Computed values

rhombohedral Li4CaZnSn2 (space group R-3m) (lattice parameters set to Li4CaCdSn2 values) was studied in PBE, where its mean nearest-neighbour (NN) spacing equals 2.810 Å and its average Zn-site bond length (8 nearest neighbors) equals 2.837 Å.

Within PET-OMAD-S (machine-learned potential), HfNb7N8 (space group Cmmm) is found to have a lowest optical-branch frequency at the BZ center (negative for an imaginary mode) of -204.3 cm-1.

tetragonal Sb2RuCoO6 (space group P4mm) was studied in LDA, where its density of electronic states g(E) within roughly 0.2 eV on either side of the Fermi level equals 0.500 states/eV per atom and its maximum site-projected spin moment equals 0.000 μ_B.

monoclinic ScCu3In2O6 (space group C2/m) ((001) biaxial strain, ε = +1.2%) was studied in MACE-MPA-0 (machine-learned potential), where its average volume per atom equals 14.2 Å3/atom.

Within r2SCAN, monoclinic Sn2HfGeN4 (space group Cm) is found to have an electron band mass of 0.49 m₀.

Within PBE, BaIn4Si3 (space group P4/mmm) is found to have an average volume per atom of 26.4 Å3/atom.

Within PBEsol, orthorhombic Ga3P2As (space group Imm2) (lattice parameters set to In3P2As values) (remark: doubtful) is found to have a GH of 33.03 GPa, a VRH Young's modulus of 65.06 GPa, a Voigt-Reuss-Hill Poisson ratio ν_VRH of -0.015, a longitudinal sound speed in the polycrystalline material of 4.228 km s⁻¹, an aggregate shear-wave velocity VS of 3.012 km s⁻¹ and an elastic Debye temperature θD of 326.6 K.

Within HSE06@PBE, monoclinic Ba2BiTaO6 (biaxially strained by -1.5% in the (100) plane, cell otherwise fixed) (remark: doubtful: the step to a band edge, which was taken from another method's bands, may not hold here) is found to have a computed energy gap of 3.52 eV. When Ba2BiTaO6 (R-3) is measured, the band gap is 3.2 eV (film, 40 nm, optical absorption).

Within PBEsol, rh-In2O3 ((11-20) biaxial strain, ε = +1%) is found to have an average volume per atom of 12.9 Å3/atom. In the lab, unstrained In2O3 (R-3c) shows a volume of 12.61 Å³/atom (diffraction).

SrSnS3 (space group Amm2) (at 4.5 GPa) was studied in PBE, where its density of electronic states g(E) within roughly 0.2 eV on either side of the Fermi level equals 0.210 states/eV per atom.

Within PBEsol, tetragonal La4Pd3O10 (space group I4/mmm) is found to have a formation enthalpy of -2.15 eV/atom.

TaNbN2 (space group P-6) (-0.8% biaxial strain in the (0001) plane) was studied in PBEsol, where its average volume per atom equals 11.1 Å3/atom.

Within PBE+U, tetragonal SrCaTi2O6 (space group P4/mmm) is found to have an average volume per atom of 12.2 Å3/atom.

Mg2CdWO6 (space group Imm2) was studied in LAK (remark: doubtful: it includes the strain energy of another functional's geometry), where its formation enthalpy equals -2.25 eV/atom.

Within PBEsol, trigonal InGaB2N4 (space group P3m1) is found to have an electron band mass of 0.31 m₀.

Within MACE-MPA-0 (machine-learned potential), vacancy-ordered double perovskite Cs2PbCl6 (space group Fm-3m) is found to have a formation enthalpy of -1.48 eV/atom.